DFT results

RuCoNiAl₃ (P4mm), +1% biaxial strain in the (110) plane by DFT-r2SCAN -> calculated E_gap 0.00 eV
CdY₂O₄ (Cmcm) by DFT-HSE06 -> calculated minimum direct energy gap 4.366 eV
RbMgBi (P4/nmm) by PBEsol+D3 -> E_form -0.52 eV atom⁻¹
Ta₂GeSi₃ (Amm2) by DFT-r2SCAN -> cell volume per atom 14.9 Å3/atom
Cs2LiTlCl6 (Fm-3m) by PBEsol+D3(BJ) -> one-third of the trace of the high-frequency dielectric tensor 3.487, zero-frequency electronic refractive index (directional average) 1.867, refractive index difference n_e − n_o 0.000
Li2SnS3 (Imm2) by DFT-HSE06 -> calculated minimum direct energy gap 2.727 eV; vs observed: Li2SnS3 (C2/c): band gap = 2.38 eV
GeO (P2₁/m) by rVV10 -> average nearest-neighbor distance at the 3-coordinate O site 2.025 Å
YPt₅As (P4/mmm) by DFT-r2SCAN -> cell volume per atom 17.0 Å3/atom
Mg₂Pb₄S₅Se (Pmm2) by vdW-DF -> calculated minimum direct energy gap 1.239 eV
AgInSn₂ (P4/mmm) by DFT-PBEsol -> E_form 0.00 eV atom⁻¹
Ag₂CdSiS₄ (I-42m) by HISS -> C33 81.50 GPa, C44 24.59 GPa, Poisson's ratio (Hill) 0.356, aggregate compressional wave velocity V_P 4.482 km s⁻¹, aggregate shear-wave velocity V_S 2.120 km s⁻¹, θ_D from elastic constants 252.4 K
Ge3Si2C (I-4m2) by PET-OMAD-S (machine-learned potential) (remark: without LO-TO splitting) -> top zone-centre optical mode 545 cm^-1
Zr₄Ga₃Si₅ (Cm) by PET-OMat-S (machine-learned potential) -> G_VRH 74.35 GPa, E_VRH 181.0 GPa, Poisson's ratio (Hill) 0.217, aggregate compressional wave velocity V_P 6.034 km s⁻¹, aggregate shear-wave velocity V_S 3.626 km s⁻¹, θ_D from elastic constants 460.1 K
Cd₃Hg₂Zn₂Te₇ (R3m) by DFT-PBEsol -> E_form -0.30 eV atom⁻¹
VPtGa (F-43m) by DFT-PBEsol (remark: doubtful: the gap is so narrow that the bands may be inverted) -> electron band mass 0.15 mₑ
rock-salt ScS (Fm-3m) by AM05 -> calculated E_gap 0.00 eV; vs observed: band gap = 0 eV (metallic, no gap)
Ca3Sb2S4Te2 (R-3m), +0.75% biaxial strain in the (0001) plane by HSE06+D3(BJ) -> calculated minimum direct energy gap 1.313 eV, strain-induced change in total energy 0.921 meV atom⁻¹, half-trace of the in-plane stress tensor (compression negative) 0.783 GPa
Mg₃BeSe₄ (P-43m) by DFT-PBEsol -> bulk elastic modulus 54 GPa
MgCaPt₂Al₂ (P-3m1) by DFT-r2SCAN -> density ρ 7.406 g cm⁻³, average nearest-neighbor distance 2.700 Å, lattice parameter a 4.368 Å, lattice constant c 6.899 Å, average nearest-neighbor distance at the 14-coordinate Ca site 3.321 Å
Ta₃Fe (P4/mmm) by DFT-PBEsol -> cell volume per atom 15.8 Å3/atom
Li6TeO6 (R-3) by MACE-MPA-0 (machine-learned potential) -> E_form -1.88 eV atom⁻¹
HfTiN₂ (I4₁/amd) by DFT-r2SCAN -> mean density of states in a window of roughly ±0.2 eV centred on E_F 0.379 states/eV per atom
Au2TeS (Cmc21) by AM05 (remark: doubtful: it relaxed to a cell whose proportions differ from the given one's by over 8%) -> E_form 0.21 eV atom⁻¹
K₂Ba₂BiSb (P-4m2), 2 + 2 superlattice by PET-MAD-S 1.6 (machine-learned potential) -> E_form -0.96 eV atom⁻¹
HfVSe₄ (P2/m) by HSE06+D3(BJ) -> cell volume per atom 21.2 Å3/atom
Ge2SSe3 (Pm) by rVV10 -> bulk elastic modulus 37 GPa
LaNiO₄ (P-1), -2% uniaxial strain along [001] by DFT-PBEsol -> distance from lanthanum to the furthest atom in its first coordination sphere 2.552 Å, average lateral strain 0.749 %
ScPS₂Se₂ (C2) by DFT-r2SCAN -> E_form -0.91 eV atom⁻¹
AlGaPN (I-4m2) by GAM (remark: doubtful: the cell and its end members may not have kept one structure) -> energy of mixing ΔE_mix (reference states: Ga₂PN and Al₂PN, both in space group P4/mmm) 23.6 meV atom⁻¹
Ba₁₀SrLa (I4/mmm) by LDA+U -> calculated E_gap 0.00 eV
Nb4Co5Ir3 (P2/m) by DFT-PBEsol -> density ρ 12.68 g cm⁻³, average nearest-neighbor distance 2.514 Å, lattice parameter a 5.024 Å, cell length b 4.757 Å, lattice constant c 6.811 Å, conventional unit cell angle β 91.39 deg
NiPt₃ (R-3m) by optB86b-vdW (remark: doubtful) -> net spin moment 0.22 Bohr magnetons per atom